Simulation summary

## tetragonal Ca1 Cu2 Ga2 (I4/mmm)
r2SCAN meta-GGA results
density ρ: 5.78 g/cm^3
energy above the lowest-energy combination of other phases: 28 meV per atom
cohesive energy: 3.44 eV/atom
Fermi-level density of states: 0.45 per eV per atom

## tetragonal Ir1 La1 P1 (I41md)
DFT (PBE) results
magnetic moment per atom: 0.00 μ_B/atom

## tetragonal vanadium beryllide (I4/mmm)
DFT (PBE) results
density ρ: 2.45 g/cm^3
energy above the lowest-energy combination of other phases: -14 meV per atom
cohesive energy: 3.96 eV/atom
Fermi-level density of states: 0.19 per eV per atom
observed: density 2.35 g/cm³ (specific gravity)

## RbCoF3 (Pm-3m)
r2SCAN+U results
enthalpy of formation: -2.68 eV/atom

## Ga16O23 (R-3m)
r2SCAN meta-GGA results
enthalpy of formation: -1.98 eV/atom

## trigonal Fe1 H8 La1 Mg2 (P-3m1)
r2SCAN meta-GGA results
enthalpy of formation: -0.41 eV/atom

## triclinic Co1 Li1 Ni5 O8 (P-1)
r2SCAN meta-GGA results
remark: the magnetic order is undecided
maximum local magnetic moment: 2.76 Bohr magnetons
magnetisation μ0M: 0.00 T
absolute spin polarisation at the Fermi level: 100 %
E(lowest non-FM order) − E(FM): -113 meV per magnetic atom

## cubic Ir1 Os1 Si1 Y1 (F-43m)
r2SCAN+rVV10 results
calculated band gap Eg: 0.31 eV

## Sr4As2O (I4/mmm)
r2SCAN+rVV10 results
density ρ: 4.52 g/cm^3
energy above the lowest-energy combination of other phases: -44 meV per atom
cohesive energy: 4.27 eV/atom

## MgMoN2 (R3m)
derived from r2SCAN and from the RPA on formation and cohesion (on PBE's orbitals) results
RPA correction to E_form: 0.13 eV/atom

## Cu2SiS3 (Cmc21)
r2SCAN meta-GGA results
ΔE for S(s) release: 1.00 eV/atom
first-step mass loss due to S release: 26.4 %

## Mn3Fe5As4 (P4mm)
r2SCAN meta-GGA results
enthalpy of formation: -0.22 eV/atom

## monoclinic Ni7 O8 (C2/m)
r2SCAN+U results
maximum local magnetic moment: 1.66 Bohr magnetons
magnetisation μ0M: 0.00 T
E(lowest non-FM order) − E(FM): -51 meV per magnetic atom

## orthorhombic Li1 N3 Si2 (Cmc21)
DFT (PBE) results
density ρ: 2.94 g/cm^3
cohesive energy: 5.55 eV/atom

## cubic Co1 Fe3 N1 (Pm-3m)
r2SCAN meta-GGA results
enthalpy of formation: -0.02 eV/atom

## tetragonal Ga1 In2 Mg1 (P4/nmm)
DFT (PBE) results
enthalpy of formation: -0.05 eV/atom

## Li2Mn3F12 (R-3)
r2SCAN+U results
calculated smallest direct band-gap energy Eg,dir: 1.36 eV

## rhombohedral Ge1 I2 La2 (R-3m)
r2SCAN+D4 results
vacuum level offset ΔE_vac between the two sides of an isolated layer: 0.00 eV

## triclinic lithium cobalt fluorosulfate (P-1)
r2SCAN+U results
calculated electronic band gap of the fully Li-deintercalated structure: 1.30 eV

## tetragonal Fe1 La2 N5 Os1 (P4/mmm)
r2SCAN meta-GGA results
magnetic moment per atom: 0.24 μ_B/atom

## monoclinic As1 Ca1 Mn1 O5 (C2/c)
r2SCAN+U results
maximum local magnetic moment: 3.28 Bohr magnetons
magnetisation μ0M: 0.00 T
E(lowest non-FM order) − E(FM): -3 meV per magnetic atom

## tetragonal iron oxyfluoride (I41md)
r2SCAN meta-GGA results
density ρ: 4.63 g/cm^3
energy above the lowest-energy combination of other phases: 46 meV per atom
cohesive energy: 4.86 eV/atom
observed: FeOF (rutile, P42/mnm): density 4.56 g/cm³ (X-ray density, X-ray cell)

## tetragonal ordered Sr0.5Ca0.5I2 (I-4m2)
r2SCAN+rVV10 results
enthalpy of formation: -1.83 eV/atom

## tetragonal Ag1 Bi4 Li3 Mn4 (P-4m2)
r2SCAN+rVV10 results
maximum local magnetic moment: 4.20 Bohr magnetons
magnetisation μ0M: 0.00 T
E(lowest non-FM order) − E(FM): -259.3 meV per magnetic atom

## tetragonal Fe1 Mn1 Ni6 (P4/mmm)
r2SCAN meta-GGA results
maximum local magnetic moment: 3.57 Bohr magnetons
magnetisation μ0M: 1.44 T
absolute spin polarisation at the Fermi level: 31 %
E(lowest non-FM order) − E(FM): 63 meV per magnetic atom

## CaBe2Ge2-type NdNi2As2
DFT (PBE) results
compression modulus: 119 GPa

## orthorhombic hafnium oxide (Pmn21)
HSE06 hybrid DFT results
calculated band gap Eg: 5.43 eV
observed: HfO2 (amorphous): band gap 5.7 eV (electron energy loss spectroscopy)

## K2AgP (Cmcm)
r2SCAN meta-GGA results
enthalpy of formation: -0.45 eV/atom

## orthorhombic Ca1 O6 Y2 Zr1 (Ibca)
r2SCAN meta-GGA results
atomic volume: 14.3 Å3/atom

## cubic lead iodide (Pa-3)
r2SCAN+rVV10 results
atomic volume: 41.1 Å3/atom
observed: PbI2 (R-3m): volume 41.84 Å³/atom (diffraction)

## InMo4S8 (F-43m)
r2SCAN meta-GGA results
calculated smallest direct band-gap energy Eg,dir: 0.44 eV

## monoclinic B3 Er1 Mo1 (P21/m), NSP calculation
DFT (PBE) results
enthalpy of formation: -0.65 eV/atom